Calculated properties

Within r2SCAN+rVV10, NaLi3Pt2 [P-6m2] is found to have a mean atomic volume of 14.6 Å^3/atom.
cubic TbH3 was studied in DFT-r2SCAN, where its mean atomic volume equals 8.7 Å^3/atom.
ThGe2 [Cmmm] was studied in DFT-r2SCAN, where its mean atomic volume equals 23.5 Å^3/atom.
Within r2SCAN+rVV10, trigonal CaLa2GeBr4 [P-3m1, #164] is found to have a mean atomic volume of 33.1 Å^3/atom.
MgTcAs [P4/nmm] was studied in DFT-r2SCAN, where its mean atomic volume equals 17.5 Å^3/atom.
Within DFT-r2SCAN, hexagonal potassium gold sulfide KAu3S2 [P63/mmc, #194] is found to have a mean atomic volume of 33.1 Å^3/atom.
Within DFT-r2SCAN, tetragonal V-Be compound VBe12 [I4/mmm, #139] is found to have a mean atomic volume of 8.3 Å^3/atom.
monoclinic indium niobium molybdenum sulfide In4NbMoS4 [Pm, #6] was studied in rev-vdW-DF2, where its mean atomic volume equals 21.9 Å^3/atom.
Within r2SCAN+rVV10, tetragonal ordered AuBr0.5Cl0.5 [I41md, #109] is found to have a mean atomic volume of 25.8 Å^3/atom.
triclinic VNICl3 [P-1, #2] was studied in r2SCAN+D4, where its mean atomic volume equals 26.3 Å^3/atom.
tetragonal Ba-In-Pb compound BaIn2Pb2 [I4/mmm, #139] was studied in DFT-r2SCAN, where its mean atomic volume equals 33.3 Å^3/atom.
Within r2SCAN+rVV10, Cs2AgRhCl6 [Fm-3m] is found to have a mean atomic volume of 25.7 Å^3/atom.
Within r2SCAN+rVV10, hexagonal uranium zirconium antimonide U3ZrSb5 [P63/mcm, #193] is found to have a mean atomic volume of 26.0 Å^3/atom.
Within DFT-r2SCAN, Hf4PtAg [P4/mmm] is found to have a mean atomic volume of 19.9 Å^3/atom.
rhombohedral (HF)3(NF3) [R3, #146] was studied in r2SCAN+D3, where its mean atomic volume equals 11.2 Å^3/atom.
cubic Sr-Pt compound Sr2Pt [Fm-3m, #225] was studied in DFT-r2SCAN, where its mean atomic volume equals 33.1 Å^3/atom.
cubic lutetium magnesium selenide Lu2MgSe4 [Fd-3m, #227] was studied in r2SCAN+rVV10, where its mean atomic volume equals 26.5 Å^3/atom.
NaNbO2 [R3m] was studied in DFT-HSE06, where its mean atomic volume equals 10.9 Å^3/atom. In experiments on NaNbO2 (P63/mmc), the volume is 11.01 Å³/atom (diffraction).
RbBaScH6 [P-6] was studied in r2SCAN+rVV10, where its mean atomic volume equals 13.8 Å^3/atom.
orthorhombic zirconium titanium beryllium nitride Zr2TiBeN [Cmcm, #63] was studied in r2SCAN+rVV10, where its mean atomic volume equals 14.8 Å^3/atom.
AgYS2 [Fd-3m] was studied in DFT-r2SCAN, where its mean atomic volume equals 21.7 Å^3/atom.
Within r2SCAN+rVV10, cubic Sc-Re-In compound Sc2ReIn [Fm-3m, #225] is found to have a mean atomic volume of 18.9 Å^3/atom.
rhombohedral hafnium zirconium nitride HfZr2N3 [R-3m, #166] was studied in DFT-r2SCAN, where its mean atomic volume equals 11.9 Å^3/atom.
tetragonal Th-Pa-Co-Sn compound ThPa3Co4Sn4 [I-42m, #121] was studied in DFT-r2SCAN, where its mean atomic volume equals 21.7 Å^3/atom.